Computed values

Formula & Space group & System & measured & Functional & Remark & Result \\
\hline
hexagonal SnTi$_{2}$ & P6$_{3}$/mmc & +1.5% axial strain in the [11$\bar{2}$0] direction & unstrained SnTi2 (P63/mmc): volume = 17.81 Å³/atom (diffraction) & PET-MAD-S 1.6 (machine-learned potential) & - & cell volume per atom 18.3 Å³ per atom \\
tetragonal Al$_{4}$Co$_{5}$ & I4/mmm & - & - & GAM & - & density of states N(E) averaged over approximately E$_{F}$ ± 0.2 eV 0.868 states/eV per atom; spin polarization around the Fermi energy -66.72 %; max. atomic spin moment m$_{s}$ 1.620 μ_B \\
CuAl2O4 & Fd-3m & +0.5% uniaxial strain along [001] & - & MVS & - & density of states N(E) averaged over approximately E$_{F}$ ± 0.4 eV 0.417 states/eV per atom; spin polarization around the Fermi energy -99.39 %; max. atomic spin moment m$_{s}$ 0.673 μ_B \\
Pb2GeBr6 & R-3m & - & - & r2SCAN+rVV10 & without LO-TO splitting & maximum zone-center phonon frequency (no LO-TO splitting) 180 cm-1 \\
tetragonal AuNiSi$_{2}$Zr & I$\bar{4}$m2 & - & - & DFT (PBEsol) & - & enthalpy of formation -0.61 eV/atom \\
TiNb2Mo3 & Cmmm & +1.5% biaxial strain in the (010) plane, other dimensions held & - & AM05 & - & calculated band-gap energy 0.00 eV \\
As4SO7 & P-1 & at 3 GPa & - & rev-vdW-DF2 & - & calculated lowest direct band-gap energy E$_{dir}$ 2.250 eV \\
triclinic AgAuGa$_{2}$S$_{8}$ & P$\bar{1}$ & - & - & DFT (r2SCAN) & - & cell volume per atom 19.6 Å³ per atom \\
Li8TeSe3O16 & P2 & - & - & evGW0@PBEsol & - & strong-absorption edge at α = 10 × 10⁴ cm⁻¹ 5.938 eV; R at 589 nm 7.604 %; real part of the complex refractive index at 589 nm 1.762; imaginary part of the refractive index at 589 nm 0.000; real part of the complex refractive index at 193 nm 2.075; imaginary part of the refractive index at 193 nm 0.580 \\
2H-S$_{2}$Ta & - & +0.5% (0001) biaxial strain & - & r2SCAN+D3(BJ)-ATM & - & calculated band-gap energy 0.00 eV \\
Sc4PTe4 & I4/m & - & - & PET-OMat-S (machine-learned potential) & - & arithmetic mean of the Voigt and Reuss shear moduli 32.27 GPa; VRH-averaged elastic modulus E 79.22 GPa; elastic stiffness coefficient c$_{11}$ 99.38 GPa; elastic stiffness coefficient c$_{12}$ 18.58 GPa; elastic stiffness coefficient c$_{13}$ 19.34 GPa; elastic stiffness coefficient c$_{33}$ 124.7 GPa \\
tetragonal CdLiRbSe$_{2}$ & I$\bar{4}$m2 & - & - & RPA@r2SCAN & doubtful: it includes the strain energy of another functional's geometry & enthalpy of formation -1.22 eV/atom \\
tetragonal As$_{3}$GaIn$_{3}$P & P4/mmm & +2.4% (001) biaxial strain & - & MACE-MPA-0 (machine-learned potential) & - & E$_{strained}$ − E$_{unstrained}$ 10.25 meV atom⁻¹; mean in-plane normal stress in the tension-positive convention 2.932 GPa \\
orthorhombic BaH$_{5}$RhSr & Imm2 & +2.4% axial strain in the [100] direction & - & SevenNet-l3i5 (machine-learned potential) & - & cell volume per atom 15.3 Å³ per atom \\
orthorhombic Br$_{3}$IMgRb$_{2}$ & Immm & 4.5 GPa & - & hybrid DFT (HSE06) & - & calculated band-gap energy 4.74 eV \\
monoclinic BCdH$_{5}$ & C2/c & -1% (001) biaxial strain & - & hybrid DFT (HSE06) & - & calculated lowest direct band-gap energy E$_{dir}$ 3.635 eV; hole effective mass m$_{h}$* harmonically averaged over directions 0.996 m0 \\
monoclinic Au$_{3}$Fe$_{3}$Mn$_{2}$Pt$_{4}$ & P2/m & same cell size and shape as Fe$_{3}$Mn$_{2}$Pt$_{4}$Ni$_{3}$ & - & DFT (r2SCAN) & - & total magnetic moment per atom 0.96 Bohr magnetons per atom \\
rhombohedral BiMn$_{2}$Sb & R$\bar{3}$m & - & - & rSCAN & - & density of states N(E) averaged over approximately E$_{F}$ ± 0.2 eV 0.285 states/eV per atom; mean magnitude of the group velocity on the Fermi surface 8.929 10⁵ m/s; spin polarization around the Fermi energy 64.50 %; max. atomic spin moment m$_{s}$ 4.120 μ_B \\
rhombohedral O$_{12}$Sc$_{6}$W & R$\bar{3}$ & -2.4% (0001) biaxial strain & - & DFT (r2SCAN) & doubtful: two programs disagree under PBEsol & E$_{strained}$ − E$_{unstrained}$ 15.09 meV atom⁻¹ \\
tetragonal CS$_{2}$ & P4$_{2}$/mnm & - & - & rev-vdW-DF2 & - & calculated lowest direct band-gap energy E$_{dir}$ 2.776 eV \\
In5P2As2Sb & C2 & - & - & DFT (r2SCAN) & - & longitudinal sound velocity v$_{l}$ (polycrystalline) 4.300 km s⁻¹; transverse acoustic velocity v$_{T}$ in polycrystalline form 2.367 km s⁻¹; elastic Debye temperature θ$_{D}$ 257.0 K \\
tetragonal As$_{2}$AuIn$_{3}$S$_{2}$ & P$\bar{4}$m2 & same cell size and shape as AgIn$_{3}$As$_{2}$S$_{2}$ & - & TPSSh & doubtful: the run may have ended in a false, metastable or unconverged electronic or spin state & calculated lowest direct band-gap energy E$_{dir}$ 0.290 eV \\
WNi4Al3 & I4/mmm & +2% uniaxial strain along [001], other dimensions held & - & DFT (PBEsol) & - & calculated band-gap energy 0.00 eV \\
monoclinic C$_{16}$H$_{8}$Br$_{2}$P$_{2}$O$_{2}$ & P2$_{1}$/c & - & - & r2SCAN+D3(BJ) & doubtful: the cells may differ in a second way, such as a distortion that only some of them made, so their differences needn't come from the stated change & hole effective mass m$_{h}$* harmonically averaged over directions 0.682 m0 \\
hexagonal AuBiInNi$_{3}$ & P$\bar{6}$m2 & same cell size and shape as Ni$_{3}$CuInBi & - & OFR2 & - & calculated band-gap energy 0.00 eV \\
CoPd4Ni8 & C2/m & - & - & MACE-MPA-0 (machine-learned potential) & - & arithmetic mean of the Voigt and Reuss shear moduli 78.50 GPa; VRH-averaged elastic modulus E 206.8 GPa; Voigt-Reuss-Hill Poisson ratio ν$_{VRH}$ 0.318; longitudinal sound velocity v$_{l}$ (polycrystalline) 5.472 km s⁻¹; transverse acoustic velocity v$_{T}$ in polycrystalline form 2.829 km s⁻¹; elastic Debye temperature θ$_{D}$ 407.1 K \\
trigonal HfPt$_{2}$Se$_{3}$Te$_{3}$ & P3m1 & - & - & optB88-vdW & - & density of states N(E) averaged over approximately E$_{F}$ ± 0.2 eV 0.290 states/eV per atom \\
MgO & Pm-3m & at 16 GPa & - & TPSS & - & CBM effective mass 0.31 m0 \\
trigonal C$_{4}$MoSiW$_{2}$ & P3m1 & under biaxial strain of -3% in the (0001) plane, other dimensions fixed & - & DFT (PBEsol) & - & density of states N(E) averaged over approximately E$_{F}$ ± 0.4 eV 0.467 states/eV per atom; E$_{strained}$ − E$_{unstrained}$ 36.11 meV atom⁻¹; mean in-plane normal stress in the tension-positive convention -17.35 GPa \\
trigonal Hf$_{7}$O$_{30}$W$_{6}$ & P3 & - & - & DFT (PBEsol) & - & elastic stiffness coefficient c$_{33}$ 190.7 GPa; elastic stiffness coefficient c$_{44}$ 80.74 GPa; Voigt-Reuss-Hill Poisson ratio ν$_{VRH}$ 0.252; longitudinal sound velocity v$_{l}$ (polycrystalline) 4.951 km s⁻¹; transverse acoustic velocity v$_{T}$ in polycrystalline form 2.852 km s⁻¹; elastic Debye temperature θ$_{D}$ 393.8 K \\
orthorhombic FeK$_{2}$Se$_{2}$ & Ibam & - & - & HLE16 & - & max. atomic spin moment m$_{s}$ 3.361 μ_B \\
CuFe8Pt & Cmmm & - & - & PET-OMat-S (machine-learned potential) & - & enthalpy of formation 0.00 eV/atom \\